When La2FeAlO6 (space group R-3) ((0001) in-plane biaxial strain of +0.5%) is calculated with MACE-MPA-0 (machine-learned potential), the volume is 11.9 Å³ per atom.

When Al3P2As (space group P3m1) (+1% uniaxial strain along [0001]) is calculated with SevenNet-l3i5+D3(BJ) (machine-learned potential), the volume is 21.1 Å³ per atom.

When ordered Sn0.875Si0.125 (space group P-43m) is calculated with GFN1-xTB (tight binding), the volume is 32.5 Å³ per atom.

When Zr3HfO8 (space group P-4m2) is calculated with PBEsol, the volume is 11.0 Å³ per atom.

When CoPt3GeSi3 (space group Pm) (at 2 GPa) is calculated with MACE-MPA-0 (machine-learned potential), the volume is 14.6 Å³ per atom.

When wurtzite InSb (space group P63mc) (-2% biaxial strain in the (0001) plane) is calculated with PET-OMAD-S (machine-learned potential), the volume is 33.7 Å³ per atom. In the lab, unstrained InSb (F-43m) shows a volume of 34.12 Å³/atom (diffraction).

When Al3PBiSb (space group P3m1) is calculated with PBEsol, the volume is 27.3 Å³ per atom.

We ran MACE-MPA-0 (machine-learned potential) on ZnCdGaAl3O8 (space group R3m) ((0001) in-plane biaxial strain of -0.75%) and found that its volume is 10.4 Å³ per atom.

We ran CHGNet 0.3.0 (machine-learned potential) on CoNiSi4 (space group P4/mmm) (at 6 GPa) and found that its volume is 12.5 Å³ per atom.

When 6H-SiC (space group P63mc) (+2% biaxial strain in the (0001) plane) is calculated with Tersoff (force field), the volume is 10.5 Å³ per atom. In experiments on unstrained SiC (6-layer polytype, P63mc), the volume is 10.36 Å³/atom (diffraction).

When diamond-cubic Ge (space group Fd-3m) is calculated with GFN1-xTB (tight binding), the volume is 24.4 Å³ per atom. Experimentally, Ge (Fd-3m) has a volume of 22.63 Å³/atom (298 K, diffraction).

When Mg3CdSe2Te2 (space group Pmmm) is calculated with MS2, the volume is 23.7 Å³ per atom.